First-principles data

formula	symmetry	system	observed	functional	remark	highest Γ-point phonon frequency [cm-1]
TaNi2P2	P-3m1, #164	-	-	DFT-HSE06	without LO-TO splitting	410
InRh2NiC	P4/mmm, #123	-	-	MACE-MPA-0 (machine-learned potential)	without LO-TO splitting	390
Si6CSn2Ge3	C2, #5	(001)-plane biaxial strain: +1.6%	-	BEEF-vdW	without LO-TO splitting	583
Al4NAs2P	R3m, #160	-	-	DFT-PBEsol	without LO-TO splitting	667
InGa3Te3Se	P3m1	-0.75% biaxial strain in the (0001) plane	-	PET-OMat-S+D3(BJ) (machine-learned potential)	without LO-TO splitting	280
LiZrPdIn	F-43m, #216	-	-	DFT-PBEsol	without LO-TO splitting	380
TlMgInCl6	P312, #149	-	-	DFT-r2SCAN	without LO-TO splitting	288
TiCuIn	P63/mmc, #194	-	-	DFT-r2SCAN	without LO-TO splitting	242
Mo2N	R-3m	-	-	HISS	without LO-TO splitting	687
BaVO2H	P4/mmm, #123	-	-	DFT-HSE06	without LO-TO splitting	1017
chalcopyrite MgSiAs2	I-42d	-	-	DFT-PBEsol	without LO-TO splitting	389
Sn2TiS6	C2/m, #12	in the Sn2TiSe6 lattice	-	rVV10	without LO-TO splitting	280
Pb2MgS3	P-3m1, #164	-	-	DFT-PBEsol	without LO-TO splitting	278
HfZr4S3Se7	P3m1, #156	under uniaxial strain of +3% in the [11-20] direction, other dimensions fixed	-	rVV10	without LO-TO splitting	294
Pt2NiGa	P4/mmm, #123	under +4.5% shear between [001] and [100]	-	DFT-r2SCAN	without LO-TO splitting	242
PdNi5	Cmmm, #65	-	-	DFT-PBEsol	without LO-TO splitting	285
CdTl4P4S	R3m, #160	at a pressure of 1.5 GPa	-	DFT-PBEsol	without LO-TO splitting	315
Sn3GeO8	C2/m	-	-	DFT-PBEsol	without LO-TO splitting	751
Ag2TeBr4I2	I4/m, #87	-	-	MACE-MPA-0 (machine-learned potential)	without LO-TO splitting	151
MgCu2GeTe4	I-42m, #121	(001)-plane biaxial strain: +1.5%	-	DFT-PBEsol	without LO-TO splitting	248
NaLiSrSiO4	I-4, #82	(001)-plane biaxial strain: -2%	-	DFT-PBEsol	without LO-TO splitting	865
Sc2SiGe	Amm2	+3.38% shear strain between [010] and [001]	-	DFT-r2SCAN	without LO-TO splitting	333
Sc2HfRu2	P-3m1, #164	-	-	DFT-r2SCAN	without LO-TO splitting	225
tantalum phosphide	I41md, #109	under uniaxial strain of -2.4% in the [110] direction, other dimensions fixed	unstrained TaP (non-centrosymmetric body-centred tetragonal (NbAs type), I41md): highest zone-centre phonon = 410.9 cm⁻¹ (single crystal, 300 K, polarized micro-Raman)	PET-MAD-S 1.6+D3(BJ) (machine-learned potential)	without LO-TO splitting	419